Computed values

(110) orthorhombic Mo2NiRh surface [Pmmm], t_film = 6.6 Å | r²SCAN | density of states within about 0.2 eV of the Fermi level: 1.097 states/eV per atom
(10-10) hexagonal AlCTaZr surface [P6_3mc], t_film = 5.5 Å | HSE12s (remark: doubtful: it includes the strain energy of another functional's geometry) | surface energy: 2.63 J/m2
monoclinic C3Ge7Sn2 [Cm] | LDA | density of states within about 0.4 eV of the Fermi level: 0.081 states/eV per atom
(110) tetragonal Hf4MoPd3 surface [P4/mmm], t_film = 4.6 Å | HSE12s | work function: 3.91 eV
RhSbSe4 [C2/m] | rVV10 (remark: without LO-TO splitting) | top optical phonon: 234 cm-1
(100) tetragonal Hf2Si surface [I4/mcm], t_film = 9.8 Å | r²SCAN | density of states within about 0.2 eV of the Fermi level: 0.639 states/eV per atom
monoclinic Br6Mg2Ni [C2/m], two-dimensional structure, 2L | HSE06+D3 | net moment: 0.22 μB/atom
Sr2O5I [C2] | r²SCAN | density of states within about 0.2 eV of the Fermi level: 0.439 states/eV per atom
monoclinic LaNbO4 [P2_1] | HSE | theoretical widest gap near the Fermi level: 4.520 eV | theoretical gap between filled and empty levels: 4.520 eV; vs experiment: LaNbO4 (C2/c): optical gap 4.35 eV (from a fit that allows for excitons, at an unstated temperature, by diffuse reflectance, on a powder)
cubic BCu2Pd6 [Fm-3m], Ag-for-Pd substitution, site fraction 1/24 | GGA-PBEsol (remark: doubtful) | substitution energy: 0.41 eV
(001) monoclinic MnO5Se2 surface [C2/c], t_film = 5.1 Å | r²SCAN | ionization energy: 5.00 eV
CsH [P63/mmc] | LDA | volume: 27.2 Å³/atom; vs experiment: CsH (Fm-3m): volume 32.40 Å³/atom (diffraction)